Calculated properties

When ordered Ge0.4Si0.6 in C2/m is calculated with DFT (PBE), the hole effective mass mh* harmonically averaged over directions is 0.162 mₑ. We ran r2SCAN meta-GGA on LuVS4 in I41/amd and found that its hole effective mass mh* harmonically averaged over directions is 1.127 mₑ. We ran DFT (PBEsol) on KLaRu2O6 in P4/mmm (strained +2.4% in shear between [110] and [001]) (remark: doubtful) and found that its maximum atom-resolved spin moment is 0.188 μB. We ran DFT (PBEsol) on MgCdZnS3 in P3m1 and found that its hole effective mass mh* harmonically averaged over directions is 0.486 mₑ. We ran Tersoff (force field) on an isolated sheet of boron nitride (under an in-plane biaxial strain of +2.25%) (remark: without LO-TO splitting) and found that its ω_max(Γ) is 1529 cm^-1. When tetragonal potassium acid fluoride (-1.5% uniaxial strain parallel to [100]) is calculated with MACE-MPA-0 (machine-learned potential), the energy relative to the unstrained structure is 0.435 meV per atom and the axial stress under uniaxial loading (tensile positive) is -0.643 GPa. We ran AM05 on ordered Hf0.5Zr0.5O2 in Pmmn (remark: doubtful: it includes the strain energy of another functional's geometry) and found that its formation energy is -3.53 eV atom⁻¹. We ran DFT (PBE) on YScO3 in P63/mmc (+0.8% uniaxial strain along [1-100]) and found that its energy relative to the unstrained structure is 0.428 meV per atom and its axial stress under uniaxial loading (tensile positive) is 1.363 GPa. We ran mBJ on CdSnO2 in P21/m and found that its calculated lowest direct bandgap is 1.582 eV. We ran PBE+U on MgCd2Zn3Se6 in P31m (+2.4% uniaxial strain parallel to [1-100]) (remark: doubtful: it includes the strain energy of another functional's geometry) and found that its energy relative to the unstrained structure is -2.656 meV per atom. When Ta6WGe7 in C2/m is calculated with r2SCAN meta-GGA, the volume per atom is 17.6 Å3/atom. We ran rev-vdW-DF2 on Zn2Si2S3Te3 in C2/m and found that its average Zn-site bond length (6 nearest neighbors) is 2.685 Å. When TlGaBi2 in P4/mmm (lattice fixed to that of TlInBi2) is calculated with DFT-LDA, the density of states within about 0.2 eV of the Fermi energy is 0.467 states/eV per atom. When chalcopyrite silver gallium disulfide in I-42d is calculated with DFT (PBEsol), the C33 is 85.53 GPa, the C44 is 26.95 GPa, the Voigt-Reuss-Hill Poisson ratio ν_VRH is 0.363, the polycrystalline P-wave velocity is 4.608 km s⁻¹, the transverse wave speed cT in a polycrystalline solid is 2.137 km s⁻¹ and the Debye temperature (elastic) is 260.1 K. In experiments on it, the C33 is 75.8 GPa (chalcopyrite, Brillouin scattering), the C44 is 24.1 GPa (chalcopyrite, Brillouin scattering), the Poisson's ratio is 0.37 and the Debye temperature is 255 K (single crystal). We ran PET-MAD-S 1.6 (machine-learned potential) on In2AlP2As in P-3m1 and found that its formation energy is -0.18 eV atom⁻¹. We ran DFT (PBEsol) on antiperovskite MgCo3C in Pm-3m and found that its C44 is 102.7 GPa, its maximum atom-resolved spin moment is 0.371 μB, its Voigt-Reuss-Hill Poisson ratio ν_VRH is 0.260, its polycrystalline P-wave velocity is 7.518 km s⁻¹, its transverse wave speed cT in a polycrystalline solid is 4.285 km s⁻¹ and its Debye temperature (elastic) is 650.2 K. When Cd3ZnS4 in Cm (+2.4% uniaxial strain along [100]) is calculated with PBE+D3(BJ), the calculated lowest direct bandgap is 1.194 eV. When NbW2MoSe8 in Imm2 (+2.25% (010) biaxial strain, out-of-plane dimension fixed) is calculated with PBE+D3(BJ) (remark: doubtful), the density of states within about 0.4 eV of the Fermi energy is 0.273 states/eV per atom. When marcasite-type ruthenium ditelluride (+3.6% uniaxial strain parallel to [100]) is calculated with PBE+rVV10L, the volume per atom is 23.5 Å3/atom. In experiments on unstrained RuTe2 (Pnnm), the volume is 22.66 Å³/atom (diffraction). When chromium(III) tantalate in I41md (+2.4% (110) biaxial strain, out-of-plane dimension fixed) is calculated with DFT (PBEsol) (remark: doubtful), the conduction-band effective mass is 1.74 mₑ. We ran DFT (PBEsol) on Al3AsSb2 in P3m1 (strained +4.5% in shear between [0001] and [1-100]) and found that its mean NN distance is 2.556 Å, its minimum distance from As to its nearest neighbors is 2.469 Å and its distance from arsenic to the furthest atom in its first coordination sphere is 2.563 Å. We ran r2SCAN meta-GGA on WCS in C2/m and found that its volume per atom is 11.9 Å3/atom. We ran RPBE on an isolated sheet of HfSeTe (under an in-plane biaxial strain of +2.4%) and found that its IP is 4.93 eV. When alpha-quartz silicon(IV) oxide in P3221 (biaxially strained by -1.2% in the (0001) plane) is calculated with DFT (PBE) (remark: doubtful), the hole effective mass mh* harmonically averaged over directions is 3.374 mₑ. We ran revTPSS on KLaTi2O6 in Amm2 (strained +3.38% in shear between [100] and [001]) and found that its conduction-band effective mass is 0.99 mₑ. When double perovskite Ba2CaOsO6 (pressurized to 3 GPa) is calculated with WC, the net magnetization is 0.15 μB/atom. When Cd2HgS3 in P3m1 (biaxially strained by +2% in the (0001) plane) is calculated with DFT-LDA (remark: without LO-TO splitting), the ω_max(Γ) is 291 cm^-1. We ran HSE06 hybrid DFT on a sheet of C (remark: doubtful) and found that its vacuum work function is 4.27 eV. When 1T-palladium diselenide is calculated with DFT-LDA, the calculated VBM–CBM gap is 0.00 eV. When PdSe2 (Pbca) is measured, the band gap is 0.4 eV (thermal gap). When ZrPtS4 in P2/m (+2% uniaxial strain parallel to [001]) is calculated with PBE+D3(BJ), the a-axis length is 5.586 Å, the b lattice parameter is 3.602 Å, the c lattice constant is 5.949 Å, the crystal density is 5.755 g/cm³, the mean NN distance is 2.453 Å and the minimum distance from S to its nearest neighbors is 2.421 Å. When Na2VNO6 in R32 is calculated with PET-MAD-S 1.6 (machine-learned potential), the C11 is 57.96 GPa, the C12 is 27.23 GPa, the C13 is 13.57 GPa, the C33 is 33.57 GPa and the C44 is 2.16 GPa. When ordered ZnS0.6Se0.4 in R3m (pressurized to 1 GPa) is calculated with PBEsol+D3(BJ), the volume per atom is 19.6 Å3/atom.